DFT results

ordered Ta0.4Nb0.6N [R-3m, no. 166], at 10 GPa; r²SCAN; atomic volume: 10.4 Å³ per atom
Pb5MgS4Se2 [Amm2]; LDA (remark: doubtful); electron effective mass m*: 0.19 m_0
Cs3PtO2 [P42/mnm, no. 136]; GGA-PBEsol (remark: doubtful); D(E) averaged from about 0.4 eV below to about 0.4 eV above EF: 0.739 states/eV per atom
Sc2Ge2Te5 [P-3m1, no. 164], +2.4% biaxial strain in the (0001) plane; GGA-PBEsol; calculated electronic band gap: 0.72 eV
NbNiGe [Pnma, no. 62]; GGA-PBE; maximum local spin moment: 0.000 Bohr magnetons
TaNbN2 [P3m1]; PET-MAD-S 1.6 (machine-learned potential); atomic volume: 10.6 Å³ per atom
Ga2AlNAs2 [I-4m2, no. 119]; r²SCAN; electron effective mass m*: 0.08 m_0
GeSi5N8 [Pm], +1% biaxial strain in the (010) plane, other dimensions held; PET-OMat-S (machine-learned potential); strain energy: 3.709 meV/atom; average in-plane stress (tensile positive): 5.271 GPa
PbSe [F-43m]; HSE; calculated electronic band gap: 0.89 eV [observed: PbSe (halite, Fm-3m): band gap 0.26 eV (298 K)]
Bi3Se4Br [C2/m, no. 12], +1.6% uniaxial strain along [010]; GGA-PBEsol; longest Se bond length in the first coordination shell: 2.847 Å; strain averaged over the two transverse directions: -0.473 %
ordered Ge0.5Si0.5O2 [Cmmm, no. 65], -0.8% biaxial strain in the (001) plane; rigid-ion Morse (force field); strain energy: 1.751 meV/atom; average in-plane stress (tensile positive): -4.017 GPa
wurtzite SiGe [P63mc], -2% uniaxial strain along [1-100]; GFN1-xTB (tight binding) (remark: without LO-TO splitting); highest optical phonon frequency at Γ: 343 cm-1 [observed: Si0.5Ge0.5 (diamond-type random alloy, Fd-3m): highest zone-centre phonon 490 cm⁻¹ (film, 300 K, Raman scattering)]